Crystal & Symmetry & System & measured & Functional & Remark & Result \\
\hline
Pb$_2$ZrSnO$_6$ (lead zirconium tin oxide) & No. 38 & under biaxial strain of +2% in the (001) plane & - & HSE06@PBE & - & theoretical bandgap 3.34 eV \\
Ge$_2$SSe & No. 166 & pressure: 2 GPa & - & GGA-PBEsol & - & change in cell volume -2.650 % \\
Li2CuO2 & C2/c & - & - & DFT-LDA & - & shortest Cu nearest-neighbour distance 1.817 angstrom; maximum distance from Cu to its first-shell neighbors 1.817 angstrom \\
CaPbTi$_2$O$_6$ (calcium lead titanium oxide) & No. 25 & - & - & GGA-PBEsol & - & lowest q = 0 optical phonon frequency ν$_{opt}$ (minus sign if imaginary) 81.21 cm^-1 \\
ReRu$_9$ intermetallic & No. 187 & under biaxial strain of -0.5% in the (0001) plane & - & DFT-LDA & - & (0001) out-of-plane strain 0.263 % \\
CuP$_2$SbSe$_6$ & No. 163 & under biaxial strain of +1.6% in the (11$\bar{2}$0) plane & - & PBE+D3(BJ) & doubtful & hole effective mass (harmonic mean over directions) 0.417 m0 \\
In$_2$AsSb & No. 115 & - & - & revPBE & doubtful: the k-mesh, or the interpolation on it, may be too coarse & G$_H$ 19.91 GPa; aggregate Young's modulus Y (VRH) 50.97 GPa; elastic modulus C$_{11}$ 67.59 GPa; elastic modulus C$_{12}$ 19.62 GPa; Poisson's ratio (Voigt–Reuss–Hill average) 0.280; empirical-model Hv 3.007 GPa \\
C15 ZrV$_2$ & - & - & volume 17.09 Å³/atom (diffraction) & SCAN & - & average volume per atom 16.3 Å³/atom \\
α-quartz silicon dioxide & - & under biaxial strain of +0.5% in the (0001) plane & - & r²SCAN & - & (0001) out-of-plane strain -0.152 % \\
rhombohedral AgBiSe2 & R-3m & - & volume 24.77 Å³/atom (diffraction) & DFT-LDA & - & average volume per atom 23.3 Å³/atom \\
Ga2NBr & P-6m2 & - & - & r2SCAN+rVV10 & - & average volume per atom 21.1 Å³/atom \\
PdCuSn$_2$ intermetallic & No. 58 & - & - & SevenNet-0 (machine-learned potential) & - & B$_0$ 98 GPa \\
Pb$_3$CdSn$_2$S$_6$ (lead cadmium tin sulfide) & No. 65 & under biaxial strain of +1.5% in the (100) plane & - & r²SCAN & - & strain energy E$_s$ 4.487 meV/atom; half-trace of the in-plane stress tensor (compression negative) 1.899 GPa \\
CdZn3SeTe3 & P3m1 & at 3 GPa & - & GGA-PBEsol & - & lowest q = 0 optical phonon frequency ν$_{opt}$ (minus sign if imaginary) 22.46 cm^-1 \\
SrScGeH & No. 187 & - & - & GGA-PBEsol & - & theoretical bandgap 0.00 eV \\
AuAg intermetallic & No. 59 & - & - & GGA-PBEsol & - & theoretical bandgap 0.00 eV \\